How well do first-principles methods describe CsAgUSe3 (Cmcm)?

Volume. Calculations give 31.7 Å³/atom with MACE-MPA-0 (machine-learned potential), 30.06 Å³/atom with r²SCAN+rVV10, 29.08 Å³/atom with PBEsol and 31.53 Å³/atom with PET-OMat-S (machine-learned potential). Measurements give 29.85 Å³/atom (153 K, diffraction).